Computed values

Mn4PSb2As (Pm) was studied in r2SCAN meta-GGA (remark: doubtful: it relaxed to a cell whose proportions differ from the given one's by over 8%), where its cell volume per atom equals 19 A^3/atom.
Within PET-OMAD-S (machine-learned potential), CsCl-type PdAl is found to have a cell volume per atom of 14 A^3/atom.
SrAl2S4 (I422) was studied in DFT (PBEsol), where its cell volume per atom equals 23 A^3/atom.
Within r²SCAN+D3(BJ), bismoclite (bismuth oxychloride) is found to have a cell volume per atom of 19 A^3/atom. Experimentally, it has a volume of 18.52 Å³/atom (diffraction).
Ta$_2$IrCo$_2$ (P4/mbm) was studied in PET-OMat-S (machine-learned potential), where its cell volume per atom equals 14 A^3/atom.
Within DFT (PBEsol), BaRuPtO$_6$ (P312) is found to have a cell volume per atom of 15 A^3/atom.
Within PET-OMAD-S (machine-learned potential), MgZn2O3 (C2221) is found to have a cell volume per atom of 12 A^3/atom.
Y$_4$AlSe$_2$ (Cmcm) was studied in DFT (PBEsol), where its cell volume per atom equals 25 A^3/atom.
Mg$_6$NiO$_8$ (Fm$\bar{3}$m) was studied in SCAN, where its cell volume per atom equals 10 A^3/atom.
Cs$_2$HfBrCl$_4$I (I4mm) was studied in r2SCAN meta-GGA, where its cell volume per atom equals 35 A^3/atom.
Within SCAN, lithium selenate (P4$_1$22) is found to have a cell volume per atom of 10 A^3/atom. Experimentally, Li2SeO4 (R-3) has a volume of 12.41 Å³/atom (diffraction).
KNa$_4$I$_5$ (Immm) was studied in HSE06 hybrid DFT, where its cell volume per atom equals 37 A^3/atom.
Ta$_2$VCo$_3$ (P6$_3$/mmc) was studied in SevenNet-0 (machine-learned potential), where its cell volume per atom equals 13 A^3/atom.
MnFe$_2$Pt$_2$Ni (P4/mmm) was studied in SevenNet-0 (machine-learned potential) (remark: not the ground state), where its cell volume per atom equals 12 A^3/atom.
Within PET-OMat-S (machine-learned potential), Mo$_2$Pd$_3$ (I4/mmm) is found to have a cell volume per atom of 15 A^3/atom.
Within r2SCAN meta-GGA, Cs$_2$InCrI$_2$Cl$_4$ (I4/mmm) is found to have a cell volume per atom of 35 A^3/atom.
Within PET-OMAD-S (machine-learned potential), CsRbLi$_2$Br$_4$ (Imm2) is found to have a cell volume per atom of 32 A^3/atom.
Within DFT (PBEsol), Rb4BeP2 (R-3m) is found to have a cell volume per atom of 35 A^3/atom.
LiZrCu$_4$ (F$\bar{4}$3m) was studied in DFT (PBEsol), where its cell volume per atom equals 14 A^3/atom.
Within r2SCAN meta-GGA, Pb$_4$S$_3$Te (Fmmm) is found to have a cell volume per atom of 29 A^3/atom.
Within PET-OMAD-S (machine-learned potential), Hf2ZrAlN (Cmc21) is found to have a cell volume per atom of 17 A^3/atom.
Pd$_4$Ag (Immm) was studied in MACE-MPA-0 (machine-learned potential), where its cell volume per atom equals 16 A^3/atom.
Within optB88-vdW, NaLiInGaS$_4$ (C2) is found to have a cell volume per atom of 24 A^3/atom.
In (I4/mmm) was studied in r2SCAN meta-GGA, where its cell volume per atom equals 27 A^3/atom. As measured, it has a volume of 26.14 Å³/atom (diffraction).
Sr$_4$SSe$_3$ (P2/c) was studied in DFT (PBEsol), where its cell volume per atom equals 29 A^3/atom.
Ni$_2$Pd$_3$AuZn$_6$ (I4mm) was studied in SevenNet-0 (machine-learned potential) (remark: doubtful: it relaxed to a cell whose proportions differ from the given one's by over 8%), where its cell volume per atom equals 14 A^3/atom.
Within PET-OMat-S (machine-learned potential), Nb$_2$Co$_7$ (C2/m) (remark: doubtful) is found to have a cell volume per atom of 12 A^3/atom.
Within DFT (PBEsol), TiCoIr (Imma) is found to have a cell volume per atom of 14 A^3/atom.
Within r2SCAN meta-GGA, MgTi2C (R3m) is found to have a cell volume per atom of 15 A^3/atom.
Within SevenNet-0 (machine-learned potential), YGaCO (C2/m) is found to have a cell volume per atom of 14 A^3/atom.
La$_3$Au$_2$ (Fmmm) was studied in DFT (PBEsol), where its cell volume per atom equals 27 A^3/atom.
Zr4Ga2Se3S5 (Cm) was studied in PET-OMat-S (machine-learned potential), where its cell volume per atom equals 25 A^3/atom.